First-principles data

According to HSEsol, C14 NbMn₂ has an E_form of 0.13 eV/atom. Experimentally, it has a formation enthalpy of -45.04 kJ/mol (C14 Laves, MgZn2-type, 298 K, drop isoperibolic calorimetry in Ni bath).
At the r2SCAN+D4 level, CaZn₂P₂ (space group P-3m1, trigonal) shows an a-axis lattice constant of 4.000 Å and a length of lattice vector c of 6.781 Å. As measured, it has a = 4.038, c = 6.836 Å (trigonal P-3m1 Zintl phase, powder X-ray diffraction refinement).
According to HSEsol, C15 HfV₂ has an E_form of -0.06 eV/atom.
According to PBE, full-Heusler Fe₂MnSi has a Fe spin moment of 0.58 μ_B and a Mn spin moment of 2.45 μ_B. When it is measured, the ordered moment is 2.3 μB (L2_1 full Heusler, for Mn, neutron diffraction).